Computed values

Crystal, Space group, Case, Theory, Remark, Result, observed
In2GaAlO6, Cm, -1.2% biaxial strain in the (100) plane, r2SCAN, -, volume 11.5 A^3/atom, -
hexagonal TaTiN2, No. 174, -, MACE-MPA-0 (machine-learned potential), -, volume 10.7 A^3/atom, -
orthorhombic InGaAlP3, No. 44, ε_biax = +3% in the (001) plane, PBE, -, calculated bandgap energy 1.14 eV, -
triclinic Si2As3PO14, No. 1, "+2% equibiaxial strain in (001), other strain components zero", PBEsol, -, mean nearest-neighbour (NN) spacing 1.667 Å; smallest first-neighbour distance of silicon 1.775 Å; longest Si bond length in the first coordination shell 1.850 Å, -
orthorhombic NaLaTi2O6, No. 25, -, PBE, doubtful, electron effective mass m* 0.61 m_e, -
hexagonal Mn5Si3, -, -, PBEsol, -, density of electronic states g(E) within roughly 0.4 eV on either side of the Fermi level 0.942 states/eV per atom; spin polarisation of the electronic states near the Fermi level 0.04 %; largest atomic spin magnetic moment 2.656 μ_B, "ordered moment = 2.3 μB (for Mn, the largest of the sites' moments)"
CuCrO2, C2/m, -, PBE, -, largest atomic spin magnetic moment 2.639 μ_B, "CuCrO2 (R-3m): ordered moment = 2.8 μB (single crystal, for Cr, 5 K, neutron diffraction)"
orthorhombic HfIr3Rh3As4, No. 38, ε_biax = -1% in the (100) plane, r2SCAN, -, calculated bandgap energy 0.00 eV, -
orthorhombic TaNbO5, No. 71, under 1.5 GPa, PBE, -, calculated smallest direct gap 2.083 eV, -
hexagonal RuNbC2, No. 187, under 6 GPa, PBEsol, -, density of electronic states g(E) within roughly 0.2 eV on either side of the Fermi level 0.789 states/eV per atom; mean magnitude of the group velocity on the Fermi surface 2.740 10⁵ m/s, -
trigonal SnGe7Si4, No. 156, ε_biax = +2% in the (0001) plane, PBEsol, -, calculated bandgap energy 0.00 eV, -
rhombohedral WRu, No. 166, -, PBE, -, density of electronic states g(E) within roughly 0.2 eV on either side of the Fermi level 0.920 states/eV per atom; mean magnitude of the group velocity on the Fermi surface 5.698 10⁵ m/s, -
monoclinic ordered GaP0.4As0.4Sb0.2, No. 8, ε_biax = -1.5% in the (001) plane, PBEsol, -, cell parameter a 13.07 Å; cell length b 3.942 Å; unit cell dimension c 9.805 Å; theoretical density 5.106 g/cm3; mean nearest-neighbour (NN) spacing 2.386 Å; smallest first-neighbour distance of arsenic 2.432 Å, -
rhombohedral SrScFeMnO6, No. 146, -, PBE+U, -, largest atomic spin magnetic moment 4.270 μ_B, -
tetragonal KFe2As2, No. 139, uniaxial strain ε = -0.5% along [100], PBEsol, -, magnetization M 0.28 μB per atom, -
trigonal In2CuSn, No. 164, -, SevenNet-0 (machine-learned potential), doubtful: it relaxed to a cell whose proportions differ from the given one's by over 8%, volume 23.4 A^3/atom, -
trigonal SrAlGeH, No. 156, -, PBE, -, formation enthalpy -0.50 eV/atom, -
InVSe4, P21/c, spins alternating (001) planes, LDA, doubtful: it includes the strain energy of another functional's geometry, total energy referenced to the ferromagnetically initialised calculation 5.24 meV per V atom, -
wurtzite MgTe, No. 186, ε_biax = +1.5% in the (10-10) plane, PBE, -, lowest optical phonon frequency at Γ (imaginary shown as negative) 40.24 cm-1; mean high-frequency relative permittivity 5.488; direction-averaged n(0) 2.343, -
HfNiSi, Pnma, -, PBE, -, volume 14.6 A^3/atom, -
orthorhombic PtAgCuAl, No. 47, uniaxial strain ε = +3.6% along [001], WC, -, density of electronic states g(E) within roughly 0.2 eV on either side of the Fermi level 0.377 states/eV per atom, -
In2Sb2SeTe5, Cm, on the lattice of Bi2Sb2SeTe5, PBEsol, -, calculated bandgap energy 0.00 eV, -
rhombohedral ordered Cd0.5Zn0.5SnO3, No. 146, ε_biax = +0.5% in the (0001) plane, PBE0@PBE, -, calculated smallest direct gap 3.671 eV, -
rhombohedral ScInY2O6, No. 146, ε_biax = -3% in the (10-10) plane, PBEsol, -, calculated bandgap energy 3.79 eV, -
tetragonal KLaZr2O6, No. 121, ε_biax = -2.4% in the (001) plane, PBEsol, -, volume 13.3 A^3/atom, -
CsAlSTe, Pmm2, -, PBE, -, density of electronic states g(E) within roughly 0.2 eV on either side of the Fermi level 0.084 states/eV per atom, -
rock-salt VN, Fm-3m, -, r2SCAN, without LO-TO splitting, highest-frequency Γ mode without LO–TO splitting 379 cm-1, -
CaS, F-43m, -, PBE, -, mean high-frequency relative permittivity 3.611; direction-averaged n(0) 1.900; Δn (n_e − n_o) 0.000, -
cubic LiAg2Ge, No. 225, -, MACE-MPA-0 (machine-learned potential), -, volume 16.5 A^3/atom, volume = 15.82 Å³/atom (diffraction)
trigonal ordered InTe0.25Se0.25S0.5, No. 156, ε_biax = +3% in the (0001) plane, PBE+D3(BJ), -, cell parameter a 4.158 Å; unit cell dimension c 16.09 Å; theoretical density 5.032 g/cm3; mean nearest-neighbour (NN) spacing 2.676 Å; smallest first-neighbour distance of sulfur 2.608 Å; longest S bond length in the first coordination shell 2.608 Å, -
triclinic Te2Se7, No. 1, under 0.5 GPa, PBEsol, -, volume 25.2 A^3/atom, -
rhombohedral Y3Sc4N7, No. 166, "R-3m site ordering, fraction of unlike pairs = 14%", SCAN, doubtful: it includes the strain energy of another functional's geometry, relative energy E_rel (reference: R3m ordering) 1.425 meV per atom, -